## NiO (R-3m, rhombohedral), neutral vacancy on the O sublattice (V_O), periodic cell with 28 atoms
vdW-DF-cx results
total magnetic moment per cell: 0.000 μ_B
max. atomic spin moment ms: 1.270 μ_B

## Al6TaTi (Cmmm, orthorhombic), Mg-for-Ti substitution (Mg_Ti), substitution level 1/4
DFT-PBEsol results
average DOS within approximately ±0.4 eV of the Fermi level: 0.305 states/eV per atom

## Al2Ga3P4As (R3m, rhombohedral), (11-20) facet, 5.9 Å thick
r²SCAN+D3(BJ)-ATM results
ionisation energy: 5.71 eV

## Pd5InP (P4/mmm), neutral P interstitial, 28-atom cell, from the pure elements
DFT-PBE results
formation energy E_f: 2.09 eV

## SiO2 (Pna2_1, orthorhombic), (100) facet, 5.1 Å thick
RPBE results
electron affinity (EA): 2.50 eV
measured: SiO2 (amorphous): electron affinity 0.9 eV (298 K)

## NbTa5N6 (Pm, monoclinic), neutral vacancy on the N sublattice (V_N) (site 6 of 6), 24 atoms per supercell, pure elements as reference
DFT (r2SCAN) results
formation energy E_f: 3.64 eV

## YLaO3 (R32, rhombohedral)
hybrid DFT (HSE06) results
calculated largest gap near EF: 5.379 eV
calculated HOMO-LUMO gap: 5.379 eV

## cubic BaTiO3 (Pm-3m)
MACE-MPA-0 (machine-learned potential) results
Γ-point frequency of the computational cell's topmost phonon branch: 716.2 cm⁻¹

## W3MoO12 (P4), Ta substituting for W (site 1 of 3), 1 in 6
WC results
remark: doubtful: it includes the strain energy of another functional's geometry
ΔE_sub: -0.48 eV

## GeSb2Se4 (R3m, rhombohedral), sheet, 2-layer stack
rev-vdW-DF2 results
avg. NN distance rNN: 2.788 Å
thickness t measured between outermost atomic centres: 23.55 Å
mean interlayer distance: 13.09 Å

## NbSiAs (P4/nmm, tetragonal), In-for-Si substitution (In_Si), substitution level 1/8
DFT-PBE results
average DOS within approximately ±0.4 eV of the Fermi level: 0.276 states/eV per atom

## Ti2HfN3 (P-3m1, trigonal)
DFT-PBEsol results
heat of formation: -1.94 eV per atom

## Heusler Co2MnGe
DFT-PBE results
average DOS within approximately ±0.4 eV of the Fermi level: 0.387 states/eV per atom
spin polarisation near the Fermi level: 69.73 %
max. atomic spin moment ms: 3.053 μ_B
measured: ordered moment 3.6 μB (L21, for Mn)

## AlGaP2 (Cm, monoclinic)
r²SCAN+D3(BJ) results
V/N: 20.2 A^3/atom

## AgAl3 (Pm-3m, cubic), neutral Ag-on-Al antisite (Ag_Al), periodic cell with 32 atoms
DFT-PBE results
average nearest-neighbor outward relaxation at the defect site: -0.002 Å
largest displacement of a host atom: 0.034 Å

## ScAlO3 (C2/m), (100) surface, 18.5 Å film
DFT-PBE results
electron affinity (EA): 2.32 eV

## Si2CGe (Pmn2_1, orthorhombic), (100) facet, 8.5 Å thick
DFT-PBE results
remark: doubtful: it includes the strain energy of another functional's geometry
specific surface energy: 1.02 J/m2

## CdZnV2O7 (C2)
DFT-PBE results
average electron effective mass: 1.84 mₑ

## zinc-blende SiGe, (110) facet, H-terminated 7.9 Å slab
HSE06@PBE results
ionisation energy: 4.93 eV

## α2-AlTi3, neutral vacancy on the Ti sublattice (V_Ti), periodic cell with 24 atoms
DFT-PBEsol results
average nearest-neighbor outward relaxation at the defect site: -0.020 Å
largest displacement of a host atom: 0.114 Å

## rock-salt GaN
DFT-PBE results
V/N: 9.8 A^3/atom
measured: GaN (P63mc): volume 11.52 Å³/atom (diffraction)

## corundum-type V2O3 (R-3c), (0001) surface, 9.6 Å film
DFT-PBE results
specific surface energy: 1.43 J/m2

## FeSi2 (Fm-3m)
WC results
remark: doubtful
net spin moment: 0.00 μB/atom

## K4Cl3Br (R-3m, rhombohedral), neutral vacancy on the Br sublattice (V_Br), 32-atom supercell under +1% (0001) biaxial strain ({111} of the parent cubic lattice)
DFT-PBE results
max. atomic spin moment ms: 0.179 μ_B

## Ga3AlN4 (P-43m, cubic)
DFT-PBEsol results
calculated energy band gap: 2.29 eV
measured: Al0.25Ga0.75N (alloy, amorphous): optical gap 4.1 eV (film, from transmission cutoff near 300 nm, UV-visible transmission)

## beta-AlCo, (110) facet, 10.0 Å thick
DFT-PBE results
average DOS within approximately ±0.2 eV of the Fermi level: 0.592 states/eV per atom

## VNb4TaN6 (Amm2, orthorhombic)
DFT-PBEsol results
V/N: 10.1 A^3/atom

## Li2CrF6 (P42/mnm), (100) surface, 4.6 Å film
PBE+U results
net spin moment: 0.22 μB/atom

## C15 Laves phase Pd2Ba, Ag-for-Pd substitution (Ag_Pd), substitution level 1/16
SCAN results
remark: doubtful: it includes the strain energy of another functional's geometry
ΔE_sub: 0.80 eV

## anti-bixbyite Mg3P2, Te-for-P substitution (Te_P) (site 1 of 2), substitution level 1/16
DFT (LDA) results
calculated largest gap near EF: 1.539 eV
calculated HOMO-LUMO gap: 0.000 eV
measured: undoped Mg3P2 (Ia-3): band gap 1.6 eV (approximate value)

## Cd, (001) film, thickness ≈ 11 Å, Ag substituted for the outermost Cd
DFT-PBE results
work function φ: 3.95 eV

## AlGa3As4 (P3m1, trigonal), (11-20) facet, 8.1 Å thick
DFT-PBE results
specific surface energy: 0.51 J/m2